{"formula": "orthorhombic O5 P1 Ta1", "sg": "Pnma, No. 62", "xc": "r²SCAN", "volume [Å³/atom]": 14.6, "experiment": "O5 P1 Ta1 (P21/c): volume 14.08 Å³/atom (diffraction)"}
{"formula": "W2MoS6", "sg": "P3m1", "xc": "HSE06 + spin-orbit coupling", "undoped Seebeck coefficient with scattering by density of states (900 K) [μV/K]": 177}